Computed values

HSE06 gives CaC2S2O6F6 (space group R-3) a calculated minimum direct band gap of 8.72 eV.
HSE06 gives pyrite-type SnO2 (space group Pa-3) a calculated minimum direct band gap of 2.68 eV and a calculated band gap in the presence of spin-orbit coupling of 2.57 eV. Measurements on SnO2 (P42/mnm) find a band gap of 3.6 eV (300 K, optical). Measurements on SnO2 (rutile, P42/mnm) find a band gap of 3.5 eV.
HSE06 predicts that monoclinic LaTaO4 (lanthanum orthotantalate) (space group C2/c) has a calculated minimum direct band gap of 5.83 eV.
r2SCANh predicts that GeTa2O6 (space group C2/c) has a calculated minimum direct band gap of 3.36 eV, a theoretical density of 7.82 g/cm3 and a signed distance to the hull of all other phases (positive above) of 28 meV/atom.
HSE06+D3 gives trigonal W4Sb3As3Se8 (space group P3) (spin-paired calculation) a calculated minimum direct band gap of 1.18 eV and a theoretical density of 7.80 g/cm3.
r2SCAN+U predicts that tetragonal NiAs2O4 (space group P42/mbc) has a calculated minimum direct band gap of 3.33 eV and a calculated band gap in the presence of spin-orbit coupling of 3.17 eV.
HSE06 gives tetragonal RbKSn2 (space group I41/acd) a calculated minimum direct band gap of 1.32 eV and a calculated band gap in the presence of spin-orbit coupling of 1.29 eV.
HSE06+D3 predicts that GaAl2Te3 (space group C2/m) has a calculated minimum direct band gap of 1.64 eV and a theoretical density of 4.79 g/cm3.
HSE06 gives cubic Zn4Al6S13 (space group I-43m) a calculated minimum direct band gap of 3.30 eV.
r2SCAN+rVV10 predicts that triclinic Tl(IO3)(SeO4) (space group P-1) has a calculated minimum direct band gap of 3.09 eV.
HSE06 gives orthorhombic Hf2B2O7 (space group Pnma) a calculated minimum direct band gap of 6.58 eV, a theoretical density of 7.64 g/cm3 and a signed distance to the hull of all other phases (positive above) of 7 meV/atom.
HSE06 predicts that CsRbSiTe3 (space group P21/c) has a calculated minimum direct band gap of 1.76 eV.
HSE06 predicts that triclinic K6In2NHS5 (space group P1) has a calculated minimum direct band gap of 3.34 eV and a calculated band gap in the presence of spin-orbit coupling of 3.31 eV.
HSE06+D3 gives orthorhombic Tl2TiO5 (space group Pnma) a calculated minimum direct band gap of 2.05 eV, a calculated band gap in the presence of spin-orbit coupling of 2.02 eV, a theoretical density of 8.98 g/cm3 and a signed distance to the hull of all other phases (positive above) of -15 meV/atom.
HSE06 gives tetragonal InGaN2 (space group I-42d) a calculated minimum direct band gap of 1.50 eV. Experiment gives In0.5Ga0.5N (alloy, wurtzite, P63mc) a band gap of 1.75 eV (film, 295 K, optical absorption).
HSE06 gives monoclinic NaYMg2S4 (space group P2/c) a calculated minimum direct band gap of 3.63 eV and a calculated band gap in the presence of spin-orbit coupling of 3.56 eV.